Simulation summary

We ran r²SCAN+rVV10 on BiTcO5 in P-1 and found that its frequency of the lowest Γ-point optical mode is 31 1/cm and its wavenumber of the highest vibrational mode at the Brillouin zone center with TO–LO splitting is 976 1/cm. We ran DFT-r2SCAN on monoclinic Ti$_{2}$TaPtC$_{2}$Bi in No. 10 and found that its theoretical density is 11.23 g cm⁻³, its energy above the convex hull of competing phases is 67 meV atom⁻¹, its cohesive energy E$_{c}$ is 6.54 eV atom⁻¹ and its Fermi-level density of states is 0.39 per eV per atom. We ran r²SCANh on rhombohedral WTi$_{15}$Zn$_{16}$O$_{48}$ in No. 146 and found that its bandgap calculated with spin–orbit coupling (SOC) is 1.34 eV, its theoretical density is 5.48 g cm⁻³ and its energy above the convex hull of competing phases is 25 meV atom⁻¹. We ran DFT-r2SCAN on rhombohedral Ga$_{3}$AsS$_{3}$ in No. 160 and found that its shear modulus μ is 36 GPa and its E is 90 GPa. We ran DFT-HSE06 on rhombohedral ZnLaAsO in No. 166 and found that its calculated smallest direct band-gap energy E$_{g}$,dir is 1.69 eV and its theoretical density is 6.28 g cm⁻³. Measurements on ZnLaAsO (tetragonal ZrCuSiAs-type, P4/nmm) find a band gap of 1.5 eV (quoted from earlier work). When rhombohedral ZrFeN$_{2}$ in No. 166 is calculated with DFT-r2SCAN, the volume per atom is 11 A^3/atom. We ran DFT-r2SCAN on Al3ReO6 in R-3 and found that its theoretical density is 6.65 g cm⁻³, its energy above the convex hull of competing phases is 149 meV atom⁻¹ and its cohesive energy E$_{c}$ is 6.24 eV atom⁻¹. We ran DFT-HSE06 on tetragonal Ba$_{6}$SbB$_{3}$O$_{9}$ in No. 140 and found that its formation energy from the elements is -2.6 eV atom⁻¹. We ran DFT-HSE06 on BaSr2VO5 in I4/mcm and found that its calculated smallest direct band-gap energy E$_{g}$,dir is 2.57 eV. When trigonal Na$_{2}$SnP$_{2}$O$_{8}$ in No. 147 is calculated with DFT-HSE06, the calculated smallest direct band-gap energy E$_{g}$,dir is 5.98 eV and the bandgap calculated with spin–orbit coupling (SOC) is 5.82 eV. When orthorhombic Ga$_{12}$La$_{5}$SrBa$_{2}$ in No. 25 is calculated with r²SCAN+rVV10, the B$_{0}$ is 41 GPa. We ran r²SCAN+rVV10 on Rb2Zn2SbAs in Pmmn and found that its volume per atom is 30 A^3/atom. When the (111) L12 SnPt$_{3}$ surface is calculated with DFT-r2SCAN, the r2SCAN molecular adsorption energy of H$_{2}$S is -0.64 eV. When YPt7Si6 in R-3m is calculated with DFT-r2SCAN, the volume per atom is 18 A^3/atom. We ran DFT-r2SCAN on a H interstitial defect (H$_\text{i}$) in monoclinic Mo$_{5}$TaN$_{9}$ in No. 8 (remark: in a cell of 30 atoms) and found that its binding energy E$_{b}$ of one inserted H atom is 1.13 eV and its relaxation volume of one H interstitial is 1.2 Å³. We ran DFT-r2SCAN on orthorhombic ZnPt$_{2}$Ti in No. 59 and found that its B$_{0}$ is 209 GPa.